Computed values

[r2SCAN+D3(BJ)] YSeCl (Pmmn, #59): calculated Eg^dir = 2.758 eV
[SevenNet-l3i5 (machine-learned potential)] NaFeCr2O8 (C2/m, #12): mean atomic volume = 14 Å^3/atom
[BEEF-vdW] La3LuCo4Sn2 (Amm2, #38), pressure: 1.5 GPa: DOS within ~0.2 eV of EF = 0.983 states/eV per atom, degree of spin polarisation around EF = -24.03 %, maximum local spin moment = 0.746 μ_B
[r2SCAN+D3(BJ)] Mo2SSe3 (P3m1, #156): a-axis lattice constant = 3.268 Å, unit cell dimension c = 12.83 Å, density ρ = 6.453 g/cm^3, average nearest-neighbor distance = 2.486 Å, smallest first-neighbour distance of molybdenum = 2.416 Å, first-shell Mo bond distance (max.) = 2.527 Å
[HSE06] Ni3Pb (Pm-3m, #221), at the lattice parameters of Pd3Pb: calculated E_gap = 0.0 eV
[HSE06] Nb3W2 (I4/mmm, #139): DOS within ~0.2 eV of EF = 0.739 states/eV per atom
[PBEsol] Nb: mean atomic volume = 18 Å^3/atom [measured: volume 18.07 Å³/atom (diffraction)]
[rVV10] Ni6TeSe7 (Cm, #8): DOS within ~0.4 eV of EF = 0.545 states/eV per atom
[HSE06] NaAc2OsSe6 (Fm-3m, #225): calculated E_gap = 0.0 eV
[HSE06] Gd2Pd6In (P-3m1, #164): C33 = 129.2 GPa, C44 = 13.36 GPa, maximum local spin moment = 7.098 μ_B, νH = 0.392, longitudinal sound speed in the polycrystalline material = 3.726 km s⁻¹, transverse sound velocity vt of the polycrystalline aggregate = 1.568 km s⁻¹
[PBEsol] NpP2 (P4/nmm, #129): density ρ = 9.515 g/cm^3, average nearest-neighbor distance = 2.665 Å, a-axis lattice constant = 3.719 Å, unit cell dimension c = 7.545 Å, mean distance between the P site and its first-shell neighbors = 2.718 Å
[PBEsol+SOC] Gd4Fe3CoSi4 (I-42m): total magnetic moment per atom = 2.4 μB/atom